Computed values

Formula & Symmetry & Case & Method & Remark & Volume [Å³ per atom] & measured \\
\hline
Ge2Ga2Se5 & P-3m1 & - & optB88-vdW & - & 23.2 & - \\
Rb2AgSbCl6 & Fm-3m & +2.4% biaxial strain in the (111) plane & PET-MAD-S 1.6 (machine-learned potential) & - & 30.5 & - \\
magnesium cadmium zinc oxide (Mg2CdZnO4) & P4/mmm & external pressure of 3 GPa & PET-MAD-S 1.6 (machine-learned potential) & - & 10.4 & - \\
CrH2 & Fm-3m & - & PET-OMat-S (machine-learned potential) & not the ground state & 5.9 & - \\
Mg2CdZn5O8 & Cm & - & MACE-MPA-0 (machine-learned potential) & - & 12.9 & - \\
indium gold phosphide (In3AuP4) & Pmmm & - & GFN1-xTB (tight binding) & doubtful: it relaxed to a cell whose proportions differ from the given one's by over 8% & 19.2 & - \\
In3Al3P4As2 & Cm & -0.8% equibiaxial strain in (010) & DFT (PBEsol) & - & 23.4 & - \\
Sn4GeSTe4 & R3m & +1% equibiaxial strain in (11-20) & DFT (PBE) & - & 31.0 & - \\
fcc Ir & Fm-3m & - & r2SCAN meta-GGA & - & 14.3 & volume = 14.15 Å³/atom (diffraction) \\
GeSi2O6 & C222 & under uniaxial strain of -2% in the [001] direction & PET-OMat-S (machine-learned potential) & - & 14.8 & - \\
LaIr3 intermetallic & R-3m & -0.8% equibiaxial strain in (0001) & PET-MAD-S 1.6 (machine-learned potential) & - & 18.5 & - \\
Mo2Ru3 intermetallic & R-3m & - & DFT (PBE) & - & 14.7 & - \\
InAlAsSb & Pmm2 & - & DFT (PBEsol) & - & 28.5 & - \\
Mo4S5Se3 & Pm & -1.6% equibiaxial strain in (001) & PET-OMAD-S+D3(BJ) (machine-learned potential) & - & 16.8 & - \\
PbSn intermetallic & R-3m & initial space group R3m & PET-OMAD-S (machine-learned potential) & doubtful: it relaxed to a cell whose proportions differ from the given one's by over 8% & 30.2 & - \\
CsCl-type CuZr & - & under uniaxial strain of -0.8% in the [110] direction & MACE-MPA-0 (machine-learned potential) & - & 17.5 & - \\
titanium monosulfide & P63/mmc & +2.25% equibiaxial strain in (0001) & PET-OMAD-S (machine-learned potential) & - & 14.6 & unstrained TiS (P63/mmc): volume = 15.18 Å³/atom (diffraction) \\
orthorhombic GeS & Pnma & - & r2SCAN+rVV10 & - & 21.2 & volume = 20.48 Å³/atom (diffraction) \\
lonsdaleite (carbon) & P63/mmc & -2% equibiaxial strain in (0001) & DFT (PBEsol) & - & 5.4 & unstrained C (P63/mmc): volume = 5.56 Å³/atom (diffraction) \\
clinoenstatite (magnesium metasilicate) & P21/c & - & r2SCAN meta-GGA & - & 10.4 & volume = 10.41 Å³/atom (diffraction) \\
Ga2Al2SbPAs2 & Aem2 & -3% equibiaxial strain in (010) & MACE-MPA-0 (machine-learned potential) & - & 23.2 & - \\
Cu6SeS5 & P3m1 & external pressure of 4.5 GPa & DFT (PBE) & - & 16.8 & - \\
GeSi3O8 & C2 & - & DFT (PBEsol) & - & 14.6 & - \\
La2Ni2In intermetallic & P4/mbm & - & DFT (PBE) & - & 22.6 & - \\